Calculated properties

Crystal, Symmetry, Case, observed, Theory, Remark, Result
KCl, -, -3.6% biaxial strain in the (001) plane, unstrained KCl (Fm-3m): volume 31.15 Å³/atom (diffraction), MACE-MPA-0 (machine-learned potential), -, mean atomic volume 31 Å3/atom
Al3PAs2, Imm2, -, -, r²SCAN, -, K0 81 GPa
YSc2GaN4, R3m, -, -, GGA-PBE, -, Debye temperature from elastic constants 586.9 K
NbP, I41md, -0.5% biaxial strain in the (001) plane, -, GGA-PBEsol, -, εzz (z normal to the (001) plane) 0.571 %
PbAl2ZrO6, I-42m, -, -, GGA-PBEsol, -, cell parameter a 5.222 Å; length of lattice vector c 7.585 Å; mass density 7.201 g/cm3; ⟨dNN⟩ 1.997 Å
K2NiVF8, P2/c, -, -, r²SCAN, -, net spin moment 0.2 μB per atom
ordered W0.25Mo0.75N, P3m1, P3m1 order with 6% unlike pairs, -, GGA-PBEsol, doubtful: it includes the strain energy of another functional's geometry, enthalpy of formation -0.6 eV/atom
BaZrO2, R3m, -3% uniaxial strain along [0001], -, rev-vdW-DF2, doubtful, N(E) within ~0.2 eV of EF 0.365 states/eV per atom
RePt2Ni, P4/mmm, -, -, GGA-PBE, doubtful: it includes the strain energy of another functional's geometry, enthalpy of formation 0.1 eV/atom
LuPb2, I4/mmm, -, -, LDA, -, N(E) within ~0.2 eV of EF 0.892 states/eV per atom
GaTaAs2Br2, Pm, at 1.5 GPa, -, PBE+D3(BJ), -, maximum distance from Ta to its first-shell neighbors 2.927 Å; relative change in volume ΔV/V0 -3.962 %
IrPd3GeSi3, Pm, -, -, GGA-PBEsol, -, enthalpy of formation -0.6 eV/atom